[GGA-PBE] SrZn2Ge2 (No. 139): theoretical VBM–CBM gap = 0.0 eV; vs expt.: band gap 0 eV (metallic, no gap)
[HSE] phosphorus triiodide (No. 148), external pressure of 2 GPa: theoretical VBM–CBM gap = 2.5 eV
[HSE06@PBE] Al2PAs (R3m), +1.5% uniaxial strain along [0001]: theoretical VBM–CBM gap = 2.0 eV
[HSE06@PBE] In2AlAs3 (No. 119), ε_biax = -3.6% in the (110) plane: theoretical VBM–CBM gap = 0.8 eV
[GW (G₀W₀@PBE)] Hf3SiO8 (No. 71): theoretical VBM–CBM gap = 4.4 eV
[HSE06@PBE] NaLiI6O16 (No. 81), ε_biax = +1.6% in the (100) plane (remark: doubtful: the cells may differ in a second way, such as a distortion that only some of them made, so their differences needn't come from the stated change): theoretical VBM–CBM gap = 4.3 eV
[GGA-PBEsol] InGaO3 (No. 148): theoretical VBM–CBM gap = 1.7 eV; vs expt.: InGaO3 (β-Ga2O3 type, C2/m): band gap 3.3 eV (approximate)
[r2SCAN+D3(BJ)] Hg6S2Se3Te (P3m1): theoretical VBM–CBM gap = 0.0 eV
[GW (G₀W₀@PBE)] SiSn (No. 186), under uniaxial strain of -1% in the [1-100] direction: theoretical VBM–CBM gap = 0.6 eV
[GGA-PBE] Hf3TiO8 (No. 65), at the lattice parameters of Hf3ZrO8: theoretical VBM–CBM gap = 1.6 eV
[GGA-PBEsol] Hf2TaGeO8 (No. 25), external pressure of 6 GPa: theoretical VBM–CBM gap = 0.0 eV
[HSE06@PBE] zinc-blende aluminium phosphide, ε_biax = +1% in the (111) plane: theoretical VBM–CBM gap = 2.2 eV; vs expt.: unstrained AlP (F-43m): band gap 2.42 eV (298 K)
[LDA] AlTaAs2I2 (No. 6), external pressure of 1 GPa: theoretical VBM–CBM gap = 0.1 eV
[WC] PtRu2 (No. 139): theoretical VBM–CBM gap = 0.0 eV
[LDA] WMoS2Se2 (No. 6): theoretical VBM–CBM gap = 0.8 eV; vs expt.: WMoS2Se2 (alloy, P63/mmc): optical gap 1.74 eV (nanostructure, UV-Vis absorbance)
[r²SCAN] hafnium titanate (No. 115), external pressure of 3 GPa: theoretical VBM–CBM gap = 2.8 eV; vs expt.: HfTiO4 (orthorhombic, Pbcn): optical gap 3.42 eV (film, annealed, indirect allowed transition, XPS Hf:Ti 0.38:0.62, optical absorption)